First-principles data

GGA-PBE gives Ni4La7B9 (C2/m, no. 12) a mean atomic volume of 18.8 A^3/atom. GGA-PBEsol gives HfWCN (P4/mmm) a formation energy from the elements of -0.81 eV/atom. r2SCAN+D3(BJ) predicts that AgMg2Li (Fm-3m, no. 225) has a B0 of 52 GPa. AM05 gives ZrAl2SrO6 (P4/mmm, no. 123) a mean atomic volume of 10.1 A^3/atom. GFN1-xTB (tight binding) predicts that ordered In0.25Ga0.25Al0.5P (R3m, no. 160) (biaxially strained by -2% in the (0001) plane) (remark: without LO-TO splitting) has a highest-frequency Γ mode without LO–TO splitting of 414 cm^-1. LDA gives AlB3P4 (P-43m, no. 215) a hole eff. mass (directional harmonic avg.) of 0.296 m₀. revPBE gives GaAlNP (Pmm2) a DOS at the Fermi level of 0.024 states/eV per atom. LAK predicts that TiWPS (P-6m2) has a density of electronic states g(E) within roughly 0.2 eV on either side of the Fermi level of 0.588 states/eV per atom. rigid-ion Morse (force field) predicts that tetragonal perovskite barium titanium oxide (remark: doubtful) has a B0 of 163 GPa. Experiment gives BaTiO3 (P4mm) a bulk modulus of 162 GPa. MACE-MPA-0 (machine-learned potential) predicts that MnMg3SeTe3 (Amm2) (at 4 GPa) has a mean atomic volume of 29.6 A^3/atom. rSCAN gives RuCo3 (R-3m) (-3% biaxial strain in the (0001) plane) a net magnetization of 1.44 μ_B/atom. r2SCAN+rVV10 predicts that CoMnC2O6 (R-3, no. 148) (remark: doubtful: it includes the strain energy of another functional's geometry) has a formation energy from the elements of -1.62 eV/atom. r²SCAN predicts that Si2N2O (Cmc21) (-1.5% biaxial strain in the (010) plane) has an effective mass of electrons of 0.45 m₀. PET-OMAD-S (machine-learned potential) gives α-trisilicon tetranitride (-1.5% axial strain along [11-20] at fixed cross-section) a ΔE vs. the undeformed cell of 2.912 meV/atom and a uniaxial stress (tension positive) of -5.978 GPa. GGA-PBEsol predicts that BaAl2TiO6 (R32) has a hole eff. mass (directional harmonic avg.) of 0.992 m₀. GGA-PBE gives Al2O3 (R-3) (-3% biaxial strain in the (0001) plane) a mean atomic volume of 8.8 A^3/atom. Experimentally, unstrained Al2O3 (R-3c) has a volume of 8.50 Å³/atom (diffraction). PBE+rVV10L gives SnTiS4 (P3m1, no. 156) (external pressure of 1 GPa) (remark: doubtful: the gap is so narrow that the bands may be inverted) an effective mass of electrons of 0.69 m₀. r²SCAN gives GaInSe2Te (Cm, no. 8) a density of electronic states g(E) within roughly 0.2 eV on either side of the Fermi level of 0.164 states/eV per atom. HSE gives Ti3SiO8 (R-3, no. 148) a theoretical band gap of 2.80 eV. GGA-PBEsol gives Ni3Co2Si10 (R-3m, no. 166) a density of electronic states g(E) within roughly 0.4 eV on either side of the Fermi level of 0.218 states/eV per atom. PBE+D3(BJ) predicts that TiSeS (P-3m1, no. 164) (+1.6% axial strain along [11-20] at fixed cross-section) has a mean nearest-neighbour (NN) spacing of 2.474 Å, a shortest Se–neighbor distance in the first coordination shell of 2.528 Å and a distance from selenium to the furthest atom in its first coordination sphere of 2.538 Å. PBE+D3(BJ) predicts that Mg2BrCl3 (Cm) has a unit-cell edge length a of 13.56 Å, a b-axis lattice constant of 3.670 Å, a c of 6.343 Å, a D_calc of 2.795 g cm⁻³ and a mean nearest-neighbour (NN) spacing of 2.529 Å. PBE+D3(BJ) predicts that moncheite (platinum ditelluride) has a mean atomic volume of 24.1 A^3/atom. As measured, PtTe2 (P-3m1) has a volume of 24.43 Å³/atom (diffraction). r²SCAN predicts that AlCuNi (Imm2, no. 44) has a density of electronic states g(E) within roughly 0.2 eV on either side of the Fermi level of 0.452 states/eV per atom and a Fermi-surface average of vF of 6.426 10⁵ m/s.